Relaxed structures from a DFT study of interstitial Co in CdS (P63mc)

They can include metastable forms and reference structures, such as a clean host or a free molecule. Learned potentials proposed many of the starting structures, and made any amorphous part.

A periodic cell (Cd24CoS24, atomic moments summing to 1.2 μB), relaxed in r2SCAN+rVV10 with forces of up to 0.16 eV/Å left:
49
Lattice="8.2872 0 -6.7361 -4.1436 7.1769 -6.7361 4.1436 7.1769 6.7361" pbc="T T T"
Co 4.236 7.226 -11.021
Cd 4.177 4.721 -9.964
Cd 2.031 8.403 -9.968
Cd 6.338 8.416 -9.903
S 4.128 4.746 -7.468
S 2.062 8.376 -7.468
S 6.267 8.352 -7.412
Cd 6.226 5.925 -6.7
Cd 2.053 5.967 -6.697
Cd 4.163 9.557 -6.703
S 8.327 2.308 -4.296
S -2.115 6.033 -4.321
S 6.338 13.208 -4.315
S 4.187 2.393 -4.217
S 6.227 5.95 -4.171
S 2.039 5.982 -4.168
S 0.021 9.548 -4.215
S 4.193 9.604 -4.173
S 8.318 9.586 -4.198
Cd 8.303 4.73 -3.398
Cd -0.054 4.774 -3.403
Cd 4.123 4.781 -3.382
Cd 2.117 8.395 -3.391
Cd 6.258 8.357 -3.396
Cd 4.249 12.016 -3.396
S 2.079 1.196 -0.957
S 10.338 8.338 -0.951
S 0.017 11.918 -0.965
S -0.032 4.741 -0.877
S 8.317 4.737 -0.872
S 2.08 8.347 -0.856
S 6.224 8.348 -0.86
S 4.158 11.973 -0.873
S 4.146 4.761 -0.847
Cd -0.018 2.313 -0.097
Cd 2.046 5.941 -0.074
Cd 6.241 5.946 -0.071
Cd 10.411 5.96 -0.117
Cd 4.153 9.568 -0.079
Cd 2.039 13.166 -0.123
Cd 4.086 2.377 -0.007
Cd 8.308 9.495 -0.009
Cd 0.066 9.599 0.013
S 2.074 5.921 2.463
S 6.298 5.978 2.464
S 4.143 9.576 2.457
Cd 4.208 4.792 3.242
Cd 2.097 8.322 3.258
Cd 6.223 8.383 3.253

A periodic cell (Cd24CoS24, charge +2, atomic moments summing to 2.7 μB), relaxed in r2SCAN+rVV10 with forces of up to 0.10 eV/Å left:
49
Lattice="8.2872 0 -6.7361 -4.1436 7.1769 -6.7361 4.1436 7.1769 6.7361" pbc="T T T"
Co 4.167 7.262 -11.183
S 4.141 4.754 -7.505
S 6.24 8.339 -7.51
S 2.077 8.359 -7.507
Cd 6.218 5.943 -6.715
Cd 2.075 5.963 -6.713
Cd 4.164 9.542 -6.731
S -2.206 6.049 -4.273
S 0.101 9.601 -4.25
S 6.408 13.227 -4.274
S 8.317 2.281 -4.246
S 4.102 2.437 -4.243
S 6.22 5.923 -4.198
S 2.033 6.023 -4.196
S 8.312 9.478 -4.24
S 4.234 9.599 -4.213
Cd 0.053 4.751 -3.353
Cd 4.102 4.816 -3.373
Cd 8.318 4.863 -3.351
Cd 6.242 8.312 -3.374
Cd 2.162 8.414 -3.377
Cd 4.135 11.949 -3.37
Cd 6.018 1.293 -3.224
Cd -1.816 8.464 -3.225
Cd 8.316 11.716 -3.228
S 2.079 1.173 -0.888
S 8.285 4.73 -0.852
S 4.145 4.764 -0.856
S 2.085 8.349 -0.86
S 6.22 8.345 -0.855
S 10.351 8.33 -0.882
S 0.029 11.926 -0.899
S 4.196 11.944 -0.866
S -0.02 4.774 -0.849
Cd -0.008 2.364 -0.155
Cd 10.372 5.921 -0.151
Cd 2.078 5.962 -0.057
Cd 6.213 5.956 -0.057
Cd 4.154 9.537 -0.054
Cd 2.106 13.12 -0.145
Cd 4.114 2.39 -0.036
Cd 8.288 9.505 -0.031
Cd 0.048 9.559 -0.026
S 2.11 5.91 2.482
S 6.304 6.019 2.48
S 4.106 9.597 2.485
Cd 4.237 4.816 3.3
Cd 2.105 8.297 3.313
Cd 6.179 8.405 3.307

A periodic cell (Cd24CoS24, charge +2, atomic moments summing to 2.8 μB), relaxed in r2SCAN+rVV10 with forces of up to 0.18 eV/Å left:
49
Lattice="8.2872 0 -6.7361 -4.1436 7.1769 -6.7361 4.1436 7.1769 6.7361" pbc="T T T"
Cd 2.202 8.452 -9.978
S 4.067 4.845 -7.629
S 6.192 8.346 -7.57
S 2.049 8.358 -7.511
Cd 6.177 5.962 -6.76
Cd 8.214 2.372 -6.718
Cd 2.007 5.968 -6.71
Cd -0.044 9.498 -6.703
Cd 4.151 9.534 -6.715
Cd 8.268 9.501 -6.745
S 4.114 2.201 -4.284
S 6.029 13.229 -4.274
S 8.327 2.406 -4.196
S 2.021 5.904 -4.192
S 6.199 5.881 -4.22
S -2.142 6.008 -4.207
S 4.145 9.466 -4.189
S 0.049 9.561 -4.188
S 8.206 9.562 -4.203
Cd -0.092 4.789 -3.355
Cd 4.109 4.822 -3.361
Cd 8.307 4.785 -3.352
Cd 6.207 8.262 -3.353
Cd -2.034 8.387 -3.355
Cd 10.295 8.388 -3.376
Cd 8.281 11.936 -3.409
Cd 2.07 8.293 -3.344
Cd 1.899 1.283 -3.23
Cd 4.132 11.745 -3.232
S 4.035 4.685 -0.852
S 0.037 11.897 -0.873
S 2.011 1.163 -0.762
S -0.066 4.74 -0.834
S 8.254 4.756 -0.802
S 2.05 8.319 -0.822
S 6.203 8.29 -0.801
S 10.288 8.337 -0.816
S 4.114 11.895 -0.761
Cd 10.408 5.902 -0.158
Cd 8.23 9.657 -0.165
Cd 6.09 5.857 -0.103
Cd 1.985 5.938 -0.004
Cd 4.121 9.481 0.004
Cd 2.054 13.12 0.01
Co 8.262 7.165 1.775
S 2.083 5.995 2.538
S 6.353 6.044 2.489
S 4.067 9.582 2.53
Cd 4.094 4.746 3.348

A periodic cell (Cd24CoS24, charge +1, atomic moments summing to 1.9 μB), relaxed in r2SCAN+rVV10:
49
Lattice="8.2872 0 -6.7361 -4.1436 7.1769 -6.7361 4.1436 7.1769 6.7361" pbc="T T T"
Cd 4.164 4.782 -10.086
Cd 2.095 8.379 -10.09
S 4.191 4.787 -7.557
S 2.052 8.352 -7.562
S 6.222 8.427 -7.553
Cd 4.158 2.405 -6.735
Cd 2.108 5.964 -6.728
Cd 6.233 6.031 -6.727
Cd 4.115 9.561 -6.73
Cd 8.309 2.558 -6.633
Cd -1.932 5.922 -6.636
Cd 6.101 13.087 -6.64
S 4.187 2.385 -4.217
S 8.313 2.4 -4.151
S -2.05 5.986 -4.152
S 2.092 5.982 -4.202
S 6.241 5.989 -4.2
S -0.004 9.561 -4.221
S 4.157 9.58 -4.202
S 8.314 9.598 -4.218
S 6.236 13.162 -4.157
Cd 0.035 4.766 -3.39
Cd 4.165 4.787 -3.399
Cd 8.321 4.814 -3.387
Cd 2.088 8.377 -3.401
Cd 6.237 8.383 -3.406
Cd 4.138 11.968 -3.391
Cd -2.046 8.376 -3.342
S 2.02 1.165 -0.904
S 0.005 4.839 -0.862
S 4.134 4.765 -0.862
S 8.266 4.764 -0.86
S 10.432 8.346 -0.897
S 2.07 8.415 -0.865
S 6.263 8.381 -0.866
S 4.19 11.955 -0.862
S 0.018 12.056 -0.907
Cd 2.094 6.018 -0.058
Cd 6.201 5.988 -0.063
Cd 4.173 9.558 -0.061
Cd 4.152 2.396 -0.004
Cd 0.016 9.596 -0.003
S 2.087 5.983 2.475
S 6.24 5.982 2.472
S 4.168 9.582 2.474
Cd 4.166 4.785 3.256
Cd 2.098 8.376 3.262
Cd 6.24 8.377 3.258
Co 4.141 7.213 5.627

A periodic cell (Cd24CoS24, charge +2, net moment 3 μB), relaxed in HSE06 with forces of up to 0.11 eV/Å left:
49
Lattice="8.2872 0 -6.7361 -4.1436 7.1769 -6.7361 4.1436 7.1769 6.7361" pbc="T T T"
Cd 4.165 4.835 -10.094
Cd 2.005 8.315 -9.944
S 4.151 4.795 -7.573
S 6.244 8.302 -7.416
S 2.018 8.371 -7.444
Cd 6.23 5.89 -6.698
Cd 2.096 5.967 -6.692
Cd 4.145 9.555 -6.689
Cd 8.286 9.574 -6.67
Cd 6.288 13.19 -6.705
Cd 8.394 2.426 -6.024
S 4.244 2.406 -4.27
S -2.093 6.048 -4.26
S 2.142 5.995 -4.159
S 6.271 5.957 -4.175
S -0.024 9.55 -4.191
S 6.24 13.194 -4.182
S 4.157 9.568 -4.141
S 8.267 9.605 -4.141
S 8.314 2.391 -3.68
Cd 0.001 4.926 -3.581
Cd 4.204 4.77 -3.359
Cd 6.207 8.345 -3.354
Cd 2.07 8.405 -3.363
Cd -0.014 11.93 -3.357
Cd 4.2 11.956 -3.356
Cd 8.297 4.889 -3.173
Cd -1.948 8.323 -3.169
Co -0.03 2.354 -1.899
S 1.888 1.303 -0.897
S -0.012 4.542 -0.892
S 10.576 8.462 -0.876
S 4.163 4.765 -0.837
S 2.034 8.329 -0.806
S 6.268 8.344 -0.796
S -0.009 11.934 -0.835
S 4.141 11.989 -0.799
S 8.332 4.822 -0.682
Cd 4.145 9.548 -0.225
Cd 2.068 5.91 -0.085
Cd 8.357 9.585 -0.09
Cd 2.028 13.176 -0.079
Cd 4.086 2.406 0.02
Cd 6.205 5.952 0.055
S 2.054 5.894 2.471
S 4.153 9.562 2.538
S 6.22 5.932 2.589
Cd 6.377 8.326 3.147
Cd 1.956 8.257 3.174

A periodic cell (Cd24CoS24, charge +1, net moment 2 μB), relaxed in HSE06 with forces of up to 0.10 eV/Å left:
49
Lattice="8.2872 0 -6.7361 -4.1436 7.1769 -6.7361 4.1436 7.1769 6.7361" pbc="T T T"
Co 4.19 7.197 -11.214
S 4.142 4.757 -7.516
S 2.074 8.365 -7.516
S 6.243 8.35 -7.514
Cd 6.222 5.947 -6.715
Cd 2.069 5.966 -6.715
Cd 4.163 9.549 -6.721
S 8.311 2.321 -4.26
S -2.107 6.006 -4.268
S 6.313 13.191 -4.265
S 4.137 2.41 -4.229
S 6.236 5.937 -4.191
S 2.057 5.996 -4.191
S 8.312 9.527 -4.226
S 0.061 9.581 -4.231
S 4.206 9.583 -4.197
Cd 0.019 4.761 -3.369
Cd 4.128 4.795 -3.38
Cd 8.322 4.786 -3.369
Cd 6.251 8.332 -3.381
Cd 2.131 8.395 -3.382
Cd 4.172 11.968 -3.379
Cd 6.108 1.261 -3.258
Cd -1.906 8.439 -3.252
Cd 8.314 11.811 -3.258
S 2.078 1.187 -0.9
S 8.298 4.74 -0.854
S -0.017 4.767 -0.853
S 4.146 4.766 -0.851
S 10.358 8.342 -0.897
S 2.081 8.356 -0.854
S 6.228 8.351 -0.853
S 0.02 11.939 -0.9
S 4.172 11.956 -0.861
Cd -0.004 2.363 -0.104
Cd 10.372 5.947 -0.106
Cd 2.07 5.96 -0.053
Cd 6.223 5.956 -0.053
Cd 4.155 9.551 -0.057
Cd 2.087 13.145 -0.112
Cd 4.113 2.384 -0.024
Cd 8.304 9.513 -0.022
Cd 0.041 9.578 -0.019
S 2.094 5.931 2.486
S 6.281 5.995 2.486
S 4.132 9.581 2.483
Cd 4.209 4.804 3.297
Cd 2.101 8.32 3.301
Cd 6.203 8.388 3.297

A periodic cell (Cd24CoS24, net moment 1 μB), relaxed in HSE06 with forces of up to 0.13 eV/Å left:
49
Lattice="8.2872 0 -6.7361 -4.1436 7.1769 -6.7361 4.1436 7.1769 6.7361" pbc="T T T"
Cd 4.159 4.854 -10.096
Cd 6.251 8.384 -9.568
S 4.133 4.786 -7.565
S 2.099 8.356 -7.641
S 6.186 8.35 -7.174
Cd 8.185 2.447 -6.864
Cd 2.066 5.99 -6.75
Cd 6.211 13.113 -6.747
Cd 6.192 5.869 -6.617
Cd 4.041 9.604 -6.625
Cd 8.337 9.592 -6.606
Co -2.15 8.329 -5.419
S 8.419 2.308 -4.257
S -2.108 6.13 -4.263
S -0.132 9.478 -4.278
S 4.173 2.383 -4.224
S 2.07 5.98 -4.223
S 6.204 13.137 -4.222
S 6.241 5.928 -4.108
S 4.083 9.554 -4.114
S 8.289 9.614 -4.103
Cd 6.271 1.182 -3.459
Cd -0.05 4.845 -3.462
Cd 8.339 4.708 -3.38
Cd 4.118 4.769 -3.375
Cd 1.982 8.358 -3.379
Cd 6.201 8.358 -3.374
Cd 10.352 8.357 -3.361
Cd 4.131 11.97 -3.372
S 2.041 1.174 -0.958
S -0.046 4.816 -0.907
S -0.054 11.89 -0.907
S 8.281 4.748 -0.847
S 4.108 4.8 -0.842
S 10.313 8.329 -0.831
S 2.015 8.365 -0.844
S 6.18 8.356 -0.828
S 4.152 11.944 -0.841
Cd 4.198 2.401 -0.152
Cd 2.024 13.035 -0.135
Cd 2.025 5.976 -0.022
Cd 6.216 5.96 -0.043
Cd 4.099 9.541 -0.035
Cd 8.248 9.563 -0.03
S 6.185 5.938 2.504
S 2.055 5.985 2.506
S 4.096 9.602 2.51
Cd 6.19 8.368 3.158
Cd 4.098 4.723 3.272

A periodic cell (Cd24CoS24, charge +3, net moment 2 μB), relaxed in HSE06 with forces of up to 0.15 eV/Å left:
49
Lattice="8.2872 0 -6.7361 -4.1436 7.1769 -6.7361 4.1436 7.1769 6.7361" pbc="T T T"
Co 4.155 6.983 -12.064
S 4.186 4.786 -7.519
S 2.015 8.384 -7.537
S 6.255 8.443 -7.54
Cd -1.778 5.958 -6.9
Cd 4.15 2.384 -6.712
Cd 2.139 6.012 -6.719
Cd 6.222 6.052 -6.734
Cd 4.123 9.494 -6.712
S 8.278 2.082 -4.378
S -2.177 6.049 -4.282
S 6.354 13.215 -4.306
S 4.094 2.427 -4.195
S 6.204 5.917 -4.219
S 2.05 6.043 -4.205
S 4.196 9.533 -4.201
S 8.277 9.522 -4.194
S 0.049 9.666 -4.143
Cd 8.269 4.722 -3.46
Cd 2.055 1.208 -3.356
Cd 0.032 4.78 -3.439
Cd 4.092 4.811 -3.356
Cd 10.334 8.312 -3.387
Cd 4.165 11.909 -3.441
Cd 6.079 1.235 -3.286
Cd 6.237 8.291 -3.35
Cd -1.949 8.44 -3.287
Cd 2.091 8.415 -3.334
Cd 8.292 11.824 -3.254
Cd 0.041 12.041 -3.259
S 8.139 4.655 -0.937
S -0.018 4.891 -0.913
S 4.321 11.882 -0.914
S 2.064 1.201 -0.8
S 4.082 4.811 -0.833
S 6.247 8.332 -0.825
S 10.344 8.35 -0.839
S 2.052 8.445 -0.805
S 0.013 12.187 -0.653
Cd -0.028 2.529 -0.208
Cd 10.084 5.924 -0.178
Cd 2.06 6.047 0.007
Cd 6.16 5.957 0.017
Cd 4.186 9.509 0.014
Cd 0.021 9.708 0.026
Cd 4.121 2.457 0.065
S 2.065 5.914 2.543
S 4.109 9.563 2.544
S 6.27 5.994 2.556

A periodic cell (Cd24CoS24, charge -1, net moment 2 μB), relaxed in HSE06 with forces of up to 0.11 eV/Å left:
49
Lattice="8.2872 0 -6.7361 -4.1436 7.1769 -6.7361 4.1436 7.1769 6.7361" pbc="T T T"
Cd 4.178 4.865 -10.098
Cd 6.275 8.406 -9.53
S 2.078 8.35 -7.651
S 4.12 4.773 -7.568
S 6.165 8.346 -7.128
Cd 8.161 2.449 -6.839
Cd 6.209 13.108 -6.755
Cd 2.056 5.985 -6.749
Cd 6.18 5.856 -6.622
Cd 4.007 9.603 -6.624
Cd 8.325 9.584 -6.601
Co -2.146 8.341 -5.401
S -0.142 9.479 -4.29
S 8.427 2.32 -4.244
S 4.179 2.382 -4.234
S 2.089 5.99 -4.226
S -2.087 6.135 -4.247
S 6.217 13.141 -4.229
S 6.259 5.929 -4.111
S 4.077 9.565 -4.111
S 8.301 9.619 -4.095
Cd 6.281 1.19 -3.463
Cd -0.025 4.853 -3.452
Cd 8.359 4.722 -3.377
Cd 4.136 4.768 -3.39
Cd 1.969 8.372 -3.381
Cd 6.201 8.367 -3.398
Cd 4.143 11.984 -3.38
S 2.007 1.158 -0.959
S -0.049 4.813 -0.903
S 4.098 4.787 -0.86
S -0.053 11.882 -0.907
S 8.272 4.747 -0.843
S 6.169 8.346 -0.848
S 10.303 8.323 -0.842
S 2.003 8.358 -0.845
S 4.149 11.938 -0.849
Cd 4.17 2.388 -0.167
Cd 6.198 5.951 -0.05
Cd 2.025 13.023 -0.106
Cd 2.024 5.966 -0.017
Cd 4.091 9.536 -0.045
Cd 8.234 9.547 -0.039
S 6.194 5.939 2.492
S 2.076 5.995 2.508
S 4.117 9.616 2.497
Cd 6.2 8.366 3.175
Cd 4.116 4.714 3.275
Cd 2.091 8.374 3.365

A periodic cell (Cd24CoS24, charge +2, net moment 3 μB), relaxed in DD-RSH-CAM with forces of up to 0.12 eV/Å left:
49
Lattice="8.2872 0 -6.7361 -4.1436 7.1769 -6.7361 4.1436 7.1769 6.7361" pbc="T T T"
Cd 4.164 4.837 -10.094
Cd 2.005 8.315 -9.94
Cd 6.339 8.323 -9.9
S 4.152 4.795 -7.573
S 6.244 8.305 -7.411
S 2.021 8.369 -7.441
Cd 6.225 5.896 -6.694
Cd 2.098 5.966 -6.691
Cd 4.145 9.555 -6.689
Cd 8.285 9.576 -6.668
Cd 6.284 13.181 -6.7
Cd 8.393 2.426 -6.01
S 4.25 2.408 -4.272
S -2.097 6.052 -4.261
S 2.145 5.997 -4.158
S 6.273 5.957 -4.174
S -0.026 9.549 -4.19
S 6.239 13.196 -4.18
S 4.157 9.568 -4.141
S 8.263 9.608 -4.139
S 8.314 2.391 -3.659
Cd 0 4.93 -3.59
Cd 4.206 4.771 -3.36
Cd 6.205 8.344 -3.355
Cd 2.07 8.407 -3.365
Cd -0.015 11.927 -3.357
Cd 4.201 11.955 -3.358
Cd 8.296 4.888 -3.168
Co -0.027 2.357 -1.91
S 1.907 1.296 -0.886
S -0.011 4.562 -0.881
S 10.559 8.45 -0.866
S 4.163 4.764 -0.837
S 2.03 8.333 -0.809
S 6.267 8.34 -0.798
S -0.01 11.934 -0.835
S 4.145 11.992 -0.801
S 8.33 4.82 -0.677
Cd 4.145 9.548 -0.241
Cd 2.074 5.918 -0.086
Cd 8.348 9.585 -0.09
Cd 2.031 13.17 -0.079
Cd 4.096 2.408 0.023
Cd 6.204 5.95 0.057
S 2.052 5.886 2.469
S 4.151 9.56 2.497
S 6.22 5.929 2.59
Cd 6.382 8.326 3.138
Cd 1.95 8.252 3.164

A periodic cell (Cd24CoS24, charge +1, net moment 2 μB), relaxed in DD-RSH-CAM with forces of up to 0.11 eV/Å left:
49
Lattice="8.2872 0 -6.7361 -4.1436 7.1769 -6.7361 4.1436 7.1769 6.7361" pbc="T T T"
Co 4.182 7.188 -11.321
S 4.154 4.756 -7.532
S 2.071 8.358 -7.534
S 6.235 8.36 -7.532
Cd 2.082 5.963 -6.731
Cd 6.222 5.961 -6.73
Cd 4.154 9.546 -6.734
S -2.083 5.991 -4.253
S 8.309 2.347 -4.248
S 4.121 2.411 -4.227
S 6.232 5.942 -4.205
S 2.069 5.994 -4.207
S 8.314 9.511 -4.226
S 0.068 9.589 -4.229
S 4.199 9.575 -4.209
S 6.283 13.172 -4.249
Cd 0.036 4.763 -3.378
Cd 4.135 4.795 -3.38
Cd 8.316 4.797 -3.376
Cd 6.241 8.332 -3.382
Cd 2.128 8.386 -3.383
Cd 4.158 11.953 -3.384
Cd 6.108 1.262 -3.284
Cd -1.913 8.439 -3.279
Cd 8.314 11.807 -3.283
S 2.072 1.18 -0.866
S 8.28 4.741 -0.857
S -0.004 4.792 -0.86
S 4.144 4.766 -0.851
S 6.231 8.347 -0.854
S 10.37 8.344 -0.864
S 2.086 8.362 -0.854
S 0.018 11.949 -0.865
S 4.185 11.939 -0.864
Cd 0.001 2.408 -0.096
Cd 10.344 5.936 -0.093
Cd 2.118 13.125 -0.1
Cd 4.123 2.383 -0.025
Cd 2.082 5.972 -0.04
Cd 6.214 5.959 -0.04
Cd 4.161 9.541 -0.041
Cd 8.303 9.52 -0.024
Cd 0.035 9.572 -0.021
S 2.096 5.939 2.502
S 6.27 5.991 2.501
S 4.137 9.577 2.501
Cd 4.2 4.804 3.328
Cd 2.105 8.325 3.33
Cd 6.202 8.379 3.327

A periodic cell (Cd24CoS24, net moment 3 μB), relaxed in DD-RSH-CAM with forces of up to 0.14 eV/Å left:
49
Lattice="8.2872 0 -6.7361 -4.1436 7.1769 -6.7361 4.1436 7.1769 6.7361" pbc="T T T"
Cd 4.165 4.847 -10.089
Cd 6.237 8.378 -9.562
S 4.14 4.784 -7.559
S 2.099 8.357 -7.646
S 6.182 8.355 -7.16
Cd 8.196 2.451 -6.861
Cd 2.074 5.99 -6.753
Cd 6.23 13.12 -6.747
Cd 6.199 5.872 -6.615
Cd 4.033 9.611 -6.625
Cd 8.336 9.591 -6.59
Co -2.129 8.338 -5.405
S 8.408 2.319 -4.253
S -2.107 6.114 -4.265
S -0.134 9.478 -4.276
S 4.162 2.377 -4.223
S 2.068 5.984 -4.224
S 6.212 13.134 -4.22
S 6.234 5.925 -4.105
S 4.078 9.554 -4.115
S 8.28 9.607 -4.091
Cd 6.265 1.186 -3.467
Cd -0.046 4.835 -3.463
Cd 8.337 4.718 -3.375
Cd 4.112 4.765 -3.377
Cd 1.974 8.357 -3.379
Cd 6.186 8.355 -3.379
Cd 10.353 8.361 -3.353
Cd 4.138 11.972 -3.381
S 2.036 1.17 -0.976
S -0.039 4.819 -0.908
S -0.05 11.883 -0.911
S 4.108 4.803 -0.842
S 8.294 4.756 -0.841
S 10.317 8.336 -0.824
S 2.011 8.368 -0.844
S 6.179 8.357 -0.831
S 4.159 11.949 -0.847
Cd 4.187 2.396 -0.163
Cd 6.22 5.96 -0.051
Cd 2.026 13.036 -0.142
Cd 2.029 5.985 -0.019
Cd 4.099 9.545 -0.049
Cd 8.246 9.56 -0.026
S 6.186 5.931 2.495
S 2.059 5.988 2.511
S 4.089 9.597 2.5
Cd 6.177 8.355 3.155
Cd 4.098 4.718 3.271

A periodic cell (Cd24CoS24, charge +3, net moment 2 μB), relaxed in DD-RSH-CAM with forces of up to 0.12 eV/Å left:
49
Lattice="8.2872 0 -6.7361 -4.1436 7.1769 -6.7361 4.1436 7.1769 6.7361" pbc="T T T"
Co 4.163 7.058 -12.269
S 4.206 4.763 -7.533
S 1.988 8.361 -7.535
S 6.252 8.458 -7.55
Cd 4.151 2.37 -6.693
Cd 2.167 5.995 -6.71
Cd 6.221 6.077 -6.731
Cd 4.101 9.476 -6.71
Cd 8.299 9.709 -6.691
S 8.273 2.168 -4.352
S -2.201 6.081 -4.336
S 6.375 13.241 -4.34
S 4.073 2.413 -4.171
S 6.213 5.91 -4.224
S 2.049 6.038 -4.201
S 4.204 9.528 -4.199
S 8.286 9.524 -4.168
S 0.053 9.674 -4.132
Cd 8.265 4.648 -3.489
Cd 0 4.801 -3.474
Cd 4.216 11.919 -3.467
Cd 4.101 4.807 -3.356
Cd 2.035 1.203 -3.291
Cd 6.101 1.244 -3.29
Cd 6.238 8.284 -3.348
Cd 10.331 8.316 -3.338
Cd 2.094 8.419 -3.329
Cd -1.953 8.458 -3.305
Cd 8.299 11.853 -3.278
S 8.095 4.631 -0.949
S -0.014 4.952 -0.945
S 4.377 11.838 -0.935
S 4.065 4.787 -0.829
S 6.257 8.304 -0.818
S 10.399 8.327 -0.761
S 2.049 8.459 -0.797
S 1.989 1.159 -0.716
S 0.021 12.187 -0.668
Cd -0.034 2.634 -0.18
Cd 10.046 5.868 -0.198
Cd 2.412 13.054 -0.196
Cd 6.139 5.936 0.037
Cd 2.074 6.07 0.021
Cd 4.205 9.481 0.032
Cd 4.094 2.432 0.074
S 2.052 5.929 2.568
S 6.288 6.002 2.582
S 4.1 9.568 2.565
Cd 4.185 4.884 3.458

A periodic cell (Cd24CoS24, charge -1), relaxed in DD-RSH-CAM:
49
Lattice="8.2872 0 -6.7361 -4.1436 7.1769 -6.7361 4.1436 7.1769 6.7361" pbc="T T T"
Cd 4.164 4.865 -10.078
Cd 6.269 8.381 -9.521
S 2.111 8.36 -7.658
S 4.127 4.788 -7.552
S 6.186 8.342 -7.109
Cd 8.209 2.426 -6.86
Cd 2.055 6.003 -6.752
Cd 6.222 13.111 -6.748
Cd 6.2 5.852 -6.601
Cd 4.039 9.609 -6.612
Cd 8.338 9.598 -6.591
Co -2.131 8.33 -5.375
S -2.111 6.139 -4.261
S -0.144 9.466 -4.296
S 8.442 2.304 -4.243
S 4.179 2.372 -4.233
S 2.069 5.976 -4.223
S 6.203 13.129 -4.221
S 6.248 5.919 -4.089
S 4.074 9.561 -4.101
S 8.291 9.624 -4.086
Cd 6.284 1.181 -3.473
Cd -0.061 4.846 -3.463
Cd 8.35 4.698 -3.375
Cd 4.116 4.756 -3.387
Cd 1.969 8.356 -3.381
Cd 6.197 8.359 -3.393
Cd 10.354 8.359 -3.357
Cd 4.12 11.982 -3.372
S 2.053 1.175 -0.982
S -0.05 4.801 -0.909
S 4.107 4.802 -0.855
S -0.062 11.877 -0.933
S 8.285 4.751 -0.84
S 10.315 8.326 -0.83
S 2.006 8.361 -0.847
S 6.175 8.369 -0.841
S 4.14 11.958 -0.841
Cd 4.201 2.397 -0.163
Cd 6.215 5.97 -0.065
Cd 1.997 13.055 -0.142
Cd 2.02 5.968 -0.031
Cd 4.088 9.553 -0.049
Cd 8.248 9.561 -0.035
S 6.184 5.944 2.479
S 2.054 5.99 2.499
S 4.089 9.607 2.495
Cd 4.1 4.716 3.243
Cd 6.182 8.373 3.159

A periodic cell (Cd24CoS24, charge +1, net moment 2 μB), relaxed in HSE06:
49
Lattice="8.2872 0 -6.7361 -4.1436 7.1769 -6.7361 4.1436 7.1769 6.7361" pbc="T T T"
Cd 4.164 4.788 -10.094
Cd 2.095 8.379 -10.096
S 4.187 4.788 -7.565
S 2.058 8.354 -7.568
S 6.219 8.416 -7.564
Cd 4.144 2.412 -6.738
Cd 2.108 5.968 -6.731
Cd 6.231 6.025 -6.73
Cd 4.122 9.561 -6.732
Cd 8.307 2.551 -6.643
Cd -1.933 5.921 -6.645
Cd 6.104 13.091 -6.648
S 4.189 2.392 -4.221
S 8.311 2.405 -4.16
S -2.047 5.984 -4.161
S 2.093 5.981 -4.206
S 6.24 5.992 -4.203
S 0 9.559 -4.223
S 4.154 9.579 -4.206
S 8.303 9.601 -4.222
S 6.231 13.163 -4.164
Cd 0.037 4.77 -3.387
Cd 4.167 4.792 -3.397
Cd 8.317 4.815 -3.385
Cd -2.05 8.376 -3.354
Cd 2.089 8.374 -3.398
Cd 6.231 8.383 -3.401
Cd 4.14 11.964 -3.389
S 2.033 1.172 -0.896
S 0.008 4.837 -0.857
S 4.134 4.773 -0.859
S 8.265 4.765 -0.856
S 2.077 8.411 -0.861
S 6.257 8.376 -0.861
S 10.421 8.352 -0.894
S 0.017 12.038 -0.898
S 4.192 11.951 -0.858
Cd 4.17 2.407 -0.004
Cd 2.092 6.017 -0.045
Cd 6.203 5.985 -0.049
Cd 0.013 9.572 -0.004
Cd 4.174 9.558 -0.046
S 2.09 5.988 2.489
S 6.238 5.985 2.487
S 4.168 9.579 2.489
Cd 4.166 4.776 3.262
Cd 2.082 8.386 3.264
Cd 6.251 8.384 3.263
Co 4.146 7.206 5.582

A periodic cell (Cd24CoS24, charge +2, net moment 3 μB), relaxed in DD-RSH-CAM:
49
Lattice="8.2872 0 -6.7361 -4.1436 7.1769 -6.7361 4.1436 7.1769 6.7361" pbc="T T T"
Cd 2.135 8.344 -10.19
Cd 4.157 4.851 -10.1
Cd 6.272 8.322 -9.393
S 4.176 4.795 -7.571
S 2.153 8.338 -7.639
Cd 8.141 2.483 -6.95
S 6.214 8.359 -7.034
Cd 2.111 5.969 -6.736
Cd 6.201 13.103 -6.735
Cd 6.204 5.859 -6.561
Cd 4.052 9.617 -6.583
Cd 8.385 9.602 -6.565
Co -2.085 8.372 -5.299
S -2.077 6.189 -4.261
S -0.182 9.439 -4.259
S 8.489 2.287 -4.249
S 4.196 2.398 -4.188
S 2.087 5.981 -4.215
S 6.22 13.136 -4.214
S 6.255 5.928 -4.065
S 4.091 9.553 -4.082
S 8.311 9.621 -4.069
Cd -0.002 4.828 -3.452
Cd 8.349 4.731 -3.366
Cd 2.015 8.34 -3.375
Cd 4.162 11.96 -3.352
Cd 4.133 4.786 -3.343
Cd 10.357 8.347 -3.343
Cd 6.22 8.367 -3.342
S 2.06 1.186 -0.884
S -0.034 4.853 -0.899
S -0.056 11.882 -0.9
S 8.289 4.736 -0.838
S 4.126 4.823 -0.809
S 10.311 8.318 -0.811
S 2.028 8.375 -0.845
S 6.207 8.36 -0.793
S 4.198 11.93 -0.818
Cd 4.289 2.433 -0.241
Cd 2.052 12.989 -0.246
Cd 2.044 5.998 -0.001
Cd 6.246 5.968 -0.012
Cd 4.118 9.524 -0.016
Cd 8.262 9.584 -0.013
S 2.062 5.98 2.521
S 4.105 9.593 2.544
S 6.203 5.923 2.55
Cd 6.216 8.367 3.12
Cd 4.096 4.736 3.286
